Simulation summary

[LDA (VWN)] Al5MoRh4 (space group No. 123), keeping the Ti5MoRh4 lattice: D(E) averaged from about 0.2 eV below to about 0.2 eV above E_F = 0.702 states/eV per atom, spin polarization near the Fermi level = 0.62 %, largest local magnetic moment (spin contribution) = 0.216 Bohr magnetons
[r2SCAN] BaSrAu3 (space group No. 38), at a pressure of 2 GPa: D(E) averaged from about 0.2 eV below to about 0.2 eV above E_F = 0.406 states/eV per atom
[LDA] MnPt5Sb (space group P4/mmm): calculated electronic band gap = 0.00 eV
[PBEsol+DMFT] FePt3 (space group No. 139), +0.75% (001) biaxial strain: largest lasting magnetic moment of any d shell in the paramagnetic regime = 2.762 Bohr magnetons, maximum instantaneous local moment of a d shell = 2.938 Bohr magnetons
[MN15-L] Ta2O5 (space group No. 12): calculated E_g (direct) = 4.002 eV [measured: Ta2O5 (Amm2): band gap = 4.0 eV (powder, diffuse reflectance)]
[PBEsol] CrNb2CN2 (space group No. 139): polycrystalline shear wave velocity = 4.266 km s⁻¹, elastic Debye temperature θ_D = 653.1 K
[r2SCAN] MgAl2O4 spinel (space group No. 227), -1.5% uniaxial deformation along [111]: calculated E_g (direct) = 6.220 eV
[r2SCAN] Cr4Fe3Ni (space group No. 115) (remark: doubtful): D(E) averaged from about 0.2 eV below to about 0.2 eV above E_F = 0.975 states/eV per atom, spin polarization near the Fermi level = -24.67 %, largest local magnetic moment (spin contribution) = 2.190 Bohr magnetons
[AM05] HgZn2Te3 (space group No. 44): electron band mass = 0.04 m₀
[r2SCAN] Y6P3As2Bi (space group No. 12): avg. NN distance at the Y site (6 neighbors) = 2.919 Å
[HSE12s] LaLuNi4Ga2 (space group P-6m2): elastic stiffness constant C33 = 126.9 GPa, elastic stiffness constant C44 = 25.61 GPa, Poisson's ratio (Hill) = 0.333, speed of sound (longitudinal, polycrystalline) = 4.137 km s⁻¹, polycrystalline shear wave velocity = 2.070 km s⁻¹, elastic Debye temperature θ_D = 269.8 K
[LDA] CsSrBi (space group No. 129), at a pressure of 3 GPa: elastic stiffness constant C13 = 24.52 GPa, elastic stiffness constant C33 = 45.37 GPa, elastic stiffness constant C44 = 0.38 GPa, Poisson's ratio (Hill) = 0.433
[MACE-MPA-0 (machine-learned potential)] VCd3 (space group No. 221): bulk modulus K = 62 GPa
[LAK] MgSn2HgTe4 (space group No. 10) (remark: doubtful: it includes the strain energy of another functional's geometry): ΔH_f = -0.19 eV/atom
[PET-OMat-S (machine-learned potential)] CoGeNi2Si4 (space group No. 25) (remark: without LO-TO splitting): highest optical phonon frequency at Γ = 383 cm-1
[PBEsol] Sb2O2Se (space group No. 71): D(E) averaged from about 0.2 eV below to about 0.2 eV above E_F = 0.076 states/eV per atom
[r2SCAN] CdSnTe2 (space group P4/mmm): elastic stiffness constant C13 = 20.80 GPa, elastic stiffness constant C33 = 105.5 GPa, elastic stiffness constant C44 = 17.04 GPa, Poisson's ratio (Hill) = 0.283, speed of sound (longitudinal, polycrystalline) = 3.483 km s⁻¹, polycrystalline shear wave velocity = 1.917 km s⁻¹
[PBEsol+SOC] FeO (space group No. 194), ++− spin pattern: D(E) averaged from about 0.4 eV below to about 0.4 eV above E_F = 1.033 states/eV per atom, largest local magnetic moment (spin contribution) = 3.388 Bohr magnetons, max. abs. orbital moment on a single atom = 0.107 Bohr magnetons, ΔE vs. the FM-start solution = 88.43 meV per Fe atom [measured: FeO (Fm-3m): ordered moment = 4.03 μB (for Fe, for the composition Fe₀.₉₉O, at 8 K, by neutron diffraction, on a powder)]
[WC] Ti3VRu4 (space group No. 123): D(E) averaged from about 0.2 eV below to about 0.2 eV above E_F = 0.581 states/eV per atom
[r2SCAN] NiAuAgSn2 (space group P3m1), on the lattice of PdAuAgSn2: D(E) averaged from about 0.2 eV below to about 0.2 eV above E_F = 0.325 states/eV per atom
[PBEsol+D3] cubic ZnTe: calculated E_g (direct) = 1.407 eV [measured: band gap = 2.26 eV (298 K)]
[HSE06] KAuPSe3 (space group No. 12), +1.2% uniaxial deformation along [100]: d_max from Se to its first coordination shell = 2.418 Å, mean transverse strain ε_trans = -0.213 %
[PET-OMAD-S (machine-learned potential)] CaZnGe (space group No. 194): arithmetic mean of the Voigt and Reuss shear moduli = 41.42 GPa, E_VRH = 98.52 GPa, elastic stiffness constant C11 = 152.1 GPa, elastic stiffness constant C12 = 31.09 GPa, elastic stiffness constant C13 = 29.07 GPa, elastic stiffness constant C33 = 52.73 GPa
[PET-MAD-S 1.6 (machine-learned potential)] Ni3AgCuGa3 (space group No. 25), +1.5% biaxial strain in (100), no Poisson relaxation: energy relative to the unstrained structure = 4.992 meV/atom, avg. in-plane stress (+ = tension) = 3.940 GPa